Crystal; Space group; System; Method; Remark; Result; measured
Se4TeZn5; I-4m2; fluorine substituting for selenium (FSe), Wyckoff position 4f (0, 0.5, 0.05), growth conditions most favorable for the defect; r2SCAN with HSE06 band edges; -; defect formation enthalpy with the Fermi energy at midgap 1.20 eV; -
CdTe2Zn; Cm; hydrogen in an interstitial position (H_i); DD-RSH-CAM; -; "(+1/-1) transition level above the valence band 1.23 eV; (+1/-1) transition level below the conduction band 1.03 eV"; -
kagome-staircase nickel orthovanadate; -; neutral vanadium vacancy (Vac_V), V-rich conditions; r2SCAN+U; -; defect formation enthalpy ΔHf 11.68 eV; -
Ca0.4Sr0.6Ni4O8; R-3m; random-alloy phase; r2SCAN+U; -; average volume per atom 12.4 Å³ per atom; -
rhombohedral perovskite lanthanum aluminate; -; vacancy-calcium pair (VLa–CaLa); r2SCAN; Ca_La–v_La(-4) may not be converged; E_bind (isolated defects minus complex) for Ca_La^-1 + V_La^-3 ⇌ (Ca_La–V_La)^-4 -0.43 eV; -
Mo15S19(10-10) surface; P6_3/m; S (out of MoS) termination above 2 S, 2 Mo (out of 3 Mo), Mo (out of 3 Mo), 2 S, Mo (out of MoS) and 2 S; r2SCAN; -; azimuthally averaged tensile surface stress 0.1 N/m; -
HP2-SiS2; P21/c; (100) surface, ending in half a plane of Si over 0.5 S (out of 2 S), 1.5 S (out of 2 S), half a plane of Si and S; r2SCAN; -; surface relaxation Δz of the outer Si atoms (relative to the slab center, outward positive) 0.06 Å; -
half-Heusler AuErSn(100) surface; -; a half layer of Au termination above ErSn; r2SCAN; -; surface relaxation Δz of the outer Au atoms (relative to the slab center, outward positive) -0.52 Å; -
rhombohedral sodium hexafluoroarsenate(10-14) surface; R-3; F termination above F, from the bulk band edges; r2SCAN; -; VBM depth below vacuum 10.48 eV; -
Ba3OSb4(011) surface; P2_1/c; Sb termination above Sb and, on the other side, Sb termination above Sb and Sb; r2SCAN+rVV10; -; "avg. surface energy γs 0.57 J m-2; mean direction-averaged surface stress (tensile positive) 0.4 N/m"; -
cobalt monophosphide (CoP); Pnma; -; r2SCAN; -; average volume per atom 11.3 Å³ per atom; volume = 11.66 Å³/atom (diffraction)
Ac2BiRb3S6; C2/m; fluorine substituting for sulfur (FS), crystallographic position 8j, x/a = 0.23, y/b = 0.34, z/c = 0.71; r2SCAN+rVV10 with HSE06 band edges; -; "E_ZPL (hole capture, initial charge 0) 2.46 eV; lattice relaxation energy for hole capture by the 0 charge state 1.13 eV; avg. phonon energy (h⁺ capture at q = 0) 18 meV; lower limit on the Huang–Rhys factor for hole capture by a center of charge 0 63.2; ΔEb (classical, nonradiative hole capture, q = 0) 0.39 eV; luminescence peak if a centre of charge 0 captures a hole radiatively 1.32 eV"; -
FNa5Nd4O16Si4; I-4; neodymium vacancy (VNd); r2SCAN with HSE06 band edges; further charges may be stable; "number of unpaired electrons outside 4f shells in charge state 0 1; number of unpaired electrons outside 4f shells in charge state -1 0.00; number of unpaired electrons outside 4f shells in charge state -2 1; number of unpaired electrons outside 4f shells in charge state -3 0.00"; -
Ba2N3Ta(001) surface; C2/c; N termination above Ba; r2SCAN; -; surface relaxation Δz of the outer N atoms (relative to the slab center, outward positive) -0.18 Å; -
Al6F21NaRb2; C2; hydrogen in an interstitial position (H_i); r2SCAN with HSE06 band edges; By its imaginary polar vibration the perfect crystal would distort at 0 K, and these numbers are for the undistorted form; "E_ZPL (hole capture, initial charge 0) 6.85 eV; lattice relaxation energy for hole capture by the 0 charge state 6.02 eV"; -
S2Ta3; Aem2; dilute Mn dopant; r2SCAN; it replaces Ta; "solution energy referenced to the solute chemical potential at saturation 1.40 eV; misfit volume ΔV -1.0 Å³ per solute atom; μ_solute 3.0 μB"; -
In3GaN4; Cm; In vacancy, site 2a at 0 0 0, in equilibrium with the phases into which the crystal would decompose; r2SCAN with HSE06 band edges; further charges may be stable; defect formation enthalpy with the Fermi energy at midgap 4.02 eV; -
Ba6Au3In; P21/m; neutral Ba vacancy, site 2e at 0.03 0.25 0.39, Ba-rich; r2SCAN; -; defect formation enthalpy ΔHf 1.20 eV; -
Ag3Cu3P2S8; P1; (01-1) surface, ending in Ag over S, from the bulk band edges; HSE06; -; VBM depth below vacuum 5.89 eV; -
BaTiO3; Amm2; (100) surface, ending in TiO2 over BaO and, on the other side, ending in BaO over TiO2; r2SCAN; -; "avg. surface energy γs 1.13 J m-2; occupied surface-state energy relative to the VBM 0.79 eV; mean direction-averaged surface stress (tensile positive) 1.9 N/m"; -
InVO4; Cmcm; F on O's site, site 8f at 0 0.25 0.05; r2SCAN with HSE06 band edges; further charges may be stable; "(+1/0) donor level above the valence band 3.21 eV; donor ionization energy (+1/0) 1.50 eV"; -
CuNdO8W2(-111) surface; P-1; O termination above O, from the bulk band edges; HSE06; 4f levels left out; VBM depth below vacuum 6.58 eV; -
Sc2Se3; C2/m; (010) surface, ending in ScSe2 over Sc2Se2; r2SCAN; -; surface energy 0.48 J m-2; -
Pb2MoO5; C2/m; (001) surface, ending in O over Mo; r2SCAN; -; surface energy 0.39 J m-2; -
AgNb3O8(011) surface; Ibam; O termination above O and 2 O, from the bulk band edges; r2SCAN; -; electron affinity (EA) 5.17 eV; -
Mg2P4SiSn; I-4; nickel substituting for tin (NiSn); HSE06; -; "(+1/0) donor level above the valence band 0.21 eV; donor ionization energy (+1/0) 2.13 eV; acceptor ionization energy (0/-1) 0.61 eV; (0/-1) acceptor level below the conduction band 1.73 eV; (-1/-2) double acceptor level above the valence band 1.41 eV; (-1/-2) double acceptor level below the conduction band 0.93 eV"; -
chalcopyrite AlAs2Ga; I-42d; carbon substituting for arsenic (CAs), optimal growth conditions for forming the defect; r2SCAN with HSE06 band edges; -; defect formation enthalpy with the Fermi energy at midgap 1.20 eV; -
GeSb4Te4; P-3m1; (10-11) surface, ending in Te over Sb and Te; r2SCAN+rVV10; -; electron work function 4.48 eV; -
GaPt5Ti(101) surface; P4/mmm; a half layer of Pt termination above Pt and Pt; r2SCAN; -; electron work function 4.96 eV; -
Mg3CdTe4; P-4m2; interstitial Te, in the growth that favours it most; r2SCAN+rVV10 with HSE06 band edges; -; defect formation enthalpy with the Fermi energy at midgap 1.39 eV; -
GaN; P63mc; Sn migration by the interstitial mechanism, wurtzite, charge +4; r2SCAN; In r2SCAN a form with the displaced host atom further from the guest, or the host further rearranged, lies up to 0.5 eV below the lowest compact form; "migration energy barrier Em parallel to the (0 0 1) plane 2.00 eV; three-dimensional diffusion barrier (upper limit) 2.48 eV"; -
AlBaGaTe4(100) surface; P4/nbm; 2 Te termination above BaGaAl; r2SCAN+rVV10; -; surface energy 0.33 J m-2; -